Computed values

compound	space group	case	functional	remark	calculated VBM–CBM gap [eV]	measured
GeO₂	-	slab cut parallel to the (001) plane, thickness ~10 Å, Te replacing the outermost O atoms	HSE06 hybrid DFT	-	2.42	-
Sn₅HgSe₆(010) surface	C2/m, monoclinic	12.5-Å-thick slab	DFT-LDA	doubtful	0.43	-
KScSe₂(10-10) surface	P-3m1, trigonal	13.6-Å-thick slab	HSE06 hybrid DFT	-	2.64	-
AlIn₃Ga₆P₁₀	P1, triclinic	-	HSE06 hybrid DFT	-	2.20	-
Zr₄Pd₃PtGe₄	Pm, monoclinic	-	r2SCAN meta-GGA	-	0.00	-
InGa₄PAs₄(11-20) surface	R3m, rhombohedral	4.0-Å-thick slab	r2SCAN+D3(BJ)-ATM	-	1.93	-
Be₂SnPbSb₄	I-4, tetragonal	-	HSE06 hybrid DFT	-	0.00	-
VNi₅	C2/m, monoclinic	-	HSE06 hybrid DFT	-	0.00	-
GaAlSeS	P-3m1	sheet, 1 layer	r2SCAN+D3(BJ)	-	2.42	-
Sc3CAs	Cmcm	(100) surface, 5.3 Å film	SOGGA	-	0.00	-
TiPd₄Ni₃Ge₄(001) surface	P-42m, tetragonal	6.4-Å-thick slab	r2SCAN meta-GGA	-	0.00	-
ordered InAs₀.₅Sb₀.₅(100) surface	P4/nmm, tetragonal	11.3-Å-thick slab	HSE06 hybrid DFT	-	0.00	InAs0.5Sb0.5 (alloy, zinc blende, F-43m): band gap = 0.11 eV (film, 5 K, magneto-infrared transmission)
Hf3In4	P4/mbm	(110) surface, 14.3 Å film	HSE06 hybrid DFT	-	0.00	-
Ba₂GeNAs	P2₁/m, monoclinic	-	GW (G₀W₀@r2SCAN)	-	0.48	-
BaPdGe₃(100) surface	I4mm, tetragonal	9.1-Å-thick slab	DFT (PBEsol)	-	0.00	-
LaRhGa₄Si₂	P4/mmm, tetragonal	-	HISS	-	0.00	-